Compound  Space group  expt.  Functional  Band gap by PBE0 [eV]
MgZn3O4  Cm  Mg0.25Zn0.75O (alloy, wurtzite, P63mc): band gap = 3.8 eV (film, 300 K, optical absorption)  PBE0  3.77
Zn2SiO4  I-42d  Zn2SiO4 (willemite, R-3): band gap = 5.4 eV  PBE0  5.46
LiLaC2O6  C2/c, no. 15  -  PBE0  7.73
TlTiSbO6  P312  -  PBE0  3.76
Sn2ZrO6  P4_2/mnm, no. 136  -  PBE0  4.99
ordoñezite (ZnSb2O6)  -  band gap = 3.31 eV (single crystal, 295 K, UV-vis absorption edge)  PBE0  3.44